Experimentally, ZnF2 (P42/mnm) has a shear modulus of 39.4 GPa, a Poisson's ratio of 0.334 (rutile, 296 K, Hill average from single-crystal elastic constants, ultrasonic pulse), a C11 of 125.5 GPa, a C12 of 91.8 GPa and a C13 of 83 GPa. r²SCAN0 gives rutile ZnF2 a polycrystalline shear modulus G of 41.2 GPa, an aggregate Young's modulus of 111 GPa, an isotropic transverse contraction ratio of 0.349, a second-order elastic constant C11 of 142 GPa, a second-order elastic constant C12 of 110 GPa and a second-order elastic constant C13 of 100 GPa.

In the lab, Be4B (P4/nmm) shows a shear modulus of 135 GPa (ceramic, contains BeO and BeB2 impurities, some porosity) and a Poisson's ratio of 0.094 (ceramic, 1.5% voids). PBE predicts that Be4B (space group P4/nmm) has a polycrystalline shear modulus G of 151 GPa, an aggregate Young's modulus of 332 GPa, an isotropic transverse contraction ratio of 0.102, a second-order elastic constant C11 of 371 GPa, a second-order elastic constant C12 of -12.1 GPa and a second-order elastic constant C13 of 55.3 GPa.

Experimentally, Pb (Fm-3m) has a shear modulus of 5.5 GPa (typical value), a Young's modulus of 16 GPa (fcc, 298 K), a Poisson's ratio of 0.44 (fcc), a C11 of 49.5 GPa (single crystal) and a C12 of 39 GPa (single crystal, 300 K). HSE06+D3 predicts that fcc Pb has a polycrystalline shear modulus G of 13.0 GPa, an aggregate Young's modulus of 36.1 GPa, an isotropic transverse contraction ratio of 0.391, a second-order elastic constant C11 of 62.4 GPa, a second-order elastic constant C12 of 51.7 GPa and a second-order elastic constant C13 of 51.7 GPa.

Experimentally, CdTe (F-43m) has a shear modulus of 14 GPa (polycrystal, 298 K), a Young's modulus of 37 GPa (zincblende), a Poisson's ratio of 0.41 (zincblende), a C11 of 53.51 GPa (zincblende, 298 K) and a C12 of 37.4 GPa (293 K). OFR2 predicts that sphalerite-type CdTe has a polycrystalline shear modulus G of 13.7 GPa, an aggregate Young's modulus of 37.0 GPa, an isotropic transverse contraction ratio of 0.351, a second-order elastic constant C11 of 52.4 GPa, a second-order elastic constant C12 of 36.0 GPa and a second-order elastic constant C13 of 36.0 GPa.

As measured, GdAl2 (Fd-3m) has a C11 of 161 GPa and a C12 of 34.92 GPa (4 K, measured elastic constants). optB88-vdW gives GdAl2 (space group Fd-3m) a polycrystalline shear modulus G of 57.3 GPa, an aggregate Young's modulus of 137 GPa, an isotropic transverse contraction ratio of 0.195, a second-order elastic constant C11 of 158 GPa, a second-order elastic constant C12 of 33.5 GPa and a second-order elastic constant C13 of 33.5 GPa.

In experiments on FeCO3 (R-3c), the shear modulus is 51 GPa (siderite, isotropic polycrystalline average), the Poisson's ratio is 0.32 (siderite), the C11 is 229 GPa (by Brillouin spectroscopy), the C12 is 112 GPa (by Brillouin spectroscopy) and the C13 is 75 GPa (by Brillouin spectroscopy). In experiments on FeCO3 (siderite, R-3c), the Young's modulus is 125 GPa (film, 298 K, average, polycrystalline corrosion scale grown on carbon steel, Vickers micro-indentation). B3LYP predicts that calcite-type FeCO3 has a polycrystalline shear modulus G of 39.3 GPa, an aggregate Young's modulus of 106 GPa, an isotropic transverse contraction ratio of 0.342, a second-order elastic constant C11 of 199 GPa, a second-order elastic constant C12 of 113 GPa and a second-order elastic constant C13 of 69.4 GPa.

In the lab, BeO (P63mc) shows a shear modulus of 165.33 GPa (wurtzite, 298 K, Hill average of single-crystal elastic constants, ultrasonic pulse), a Young's modulus of 345 GPa, a Poisson's ratio of 0.26 (ceramic, 99.5% BeO), a C11 of 470 GPa (bromellite, 298 K), a C12 of 127 GPa (bromellite) and a C13 of 82 GPa (from X-ray data). r²SCANh predicts that wurtzite BeO has a polycrystalline shear modulus G of 170 GPa, an aggregate Young's modulus of 409 GPa, an isotropic transverse contraction ratio of 0.204, a second-order elastic constant C11 of 471 GPa, a second-order elastic constant C12 of 129 GPa and a second-order elastic constant C13 of 90.3 GPa.

When La (P63/mmc) is measured, the shear modulus is 14.9 GPa (dhcp), the Young's modulus is 38.4 GPa (low reliability) and the Poisson's ratio is 0.28 (dhcp, 300 K). r²SCAN0 predicts that dhcp La has a polycrystalline shear modulus G of 12.1 GPa, an aggregate Young's modulus of 31.1 GPa, an isotropic transverse contraction ratio of 0.288, a second-order elastic constant C11 of 43.6 GPa, a second-order elastic constant C12 of 19.7 GPa and a second-order elastic constant C13 of 12.2 GPa.

Experiment gives Tc (P63/mmc) a shear modulus of 124 GPa (hcp, polycrystal, 78 K), a Young's modulus of 322 GPa (hcp) and a Poisson's ratio of 0.309 (hcp, polycrystal, 298 K). optB88-vdW gives hcp Tc (space group P63/mmc) a polycrystalline shear modulus G of 136 GPa, an aggregate Young's modulus of 354 GPa, an isotropic transverse contraction ratio of 0.303, a second-order elastic constant C11 of 484 GPa, a second-order elastic constant C12 of 225 GPa and a second-order elastic constant C13 of 182 GPa.

LDA gives sanmartinite (WZnO4) a polycrystalline shear modulus G of 63.3 GPa, an aggregate Young's modulus of 170 GPa, an isotropic transverse contraction ratio of 0.341, a second-order elastic constant C11 of 254 GPa, a second-order elastic constant C12 of 134 GPa and a second-order elastic constant C13 of 137 GPa.

OFR2 predicts that sylvanite AuAgTe4 has a polycrystalline shear modulus G of 21.1 GPa, an aggregate Young's modulus of 52.6 GPa, an isotropic transverse contraction ratio of 0.248, a second-order elastic constant C11 of 63.9 GPa, a second-order elastic constant C12 of 26.1 GPa and a second-order elastic constant C13 of 22.9 GPa.

BLYP predicts that MnP-type CrAs has a polycrystalline shear modulus G of 57.1 GPa, an aggregate Young's modulus of 141 GPa, an isotropic transverse contraction ratio of 0.232, a second-order elastic constant C11 of 155 GPa, a second-order elastic constant C12 of 56.3 GPa and a second-order elastic constant C13 of 60.8 GPa.